Computed values

Ru2CoNiAl4 (R-3m), +2.4% uniaxial strain along [0001] by GGA-PBEsol => calculated band gap E_g 0.00 eV
CrC2 (P6/mmm), on the lattice of CrB2 by GGA-PBEsol => calculated band gap E_g 0.00 eV
monoclinic indium gallium aluminum oxide InGa2AlO6 (Cm), uniaxial strain ∥ [001]: -2% by DFT-LDA => electron band mass 0.24 m₀
β-Zr (Im-3m), at 1 GPa by rSCAN => D(E) averaged from about 0.2 eV below to about 0.2 eV above E_F 1.717 states/eV per atom, mean Fermi speed 4.185 10⁵ m/s
GeSe (Ibam), at 2 GPa by GGA-PBE => D(E) averaged from about 0.4 eV below to about 0.4 eV above E_F 0.220 states/eV per atom, relative enthalpy (rocksalt structure taken as zero) 103.8 meV atom⁻¹
hexagonal tantalum tungsten selenide TaWSe4 (P-6m2) by rVV10 => D_calc 8.505 g/cc, average nearest-neighbour interatomic distance 2.603 Å, unit-cell parameter a 3.425 Å, lattice parameter c 13.08 Å, average distance from the Se site to its 3 nearest neighbors 2.603 Å; vs experiment: W0.50Ta0.50Se2 (alloy, CdCl2 type, R-3m): density = 8.999 g/cm³ (powder, X-ray density)
tetragonal strontium tin silicide SrSnSi2 (P4/mmm), at p = 0.5 GPa by GGA-PBE (remark: doubtful) => mean Fermi speed 6.200 10⁵ m/s
tetragonal ordered Na0.8Li0.2H (I4/mmm) by r²SCAN (remark: without LO-TO splitting) => maximum zone-center phonon frequency (no LO-TO splitting) 1128 cm^-1
rhombohedral silver tantalum phosphide AgTaP2 (R-3m) by PET-OMat-S (machine-learned potential) => ΔH_f -0.16 eV/atom
orthorhombic niobium osmium oxide NbOsO4 (Cmmm) by BLYP (remark: doubtful: it includes the strain energy of another functional's geometry) => ΔH_f -1.90 eV/atom
tetragonal ordered GaP0.2Sb0.8 (P4/mmm) by DFT-LDA => ΔH_f 0.16 eV/atom
rhombohedral strontium scandium tin oxide SrSc2SnO6 (R32), at p = 8 GPa by GGA-PBE => mean atomic volume 12.5 Å3/atom
WSeS (P-6m2), +1.2% biaxial strain in the (0001) plane by GFN1-xTB (tight binding) => mean atomic volume 18.3 Å3/atom
tetragonal zirconium tungsten nitride ZrW2N3 (I4/mmm) by GGA-PBEsol => D(E) averaged from about 0.2 eV below to about 0.2 eV above E_F 0.501 states/eV per atom
rocksalt ScAs (Fm-3m) by r²SCAN => D(E) averaged from about 0.2 eV below to about 0.2 eV above E_F 0.108 states/eV per atom
CdCl2 (R-3m) by vdW-DF-C09 => calculated E_g (direct) 3.623 eV; vs experiment: band gap = 6.4 eV (single crystal, near-normal-incidence reflectance)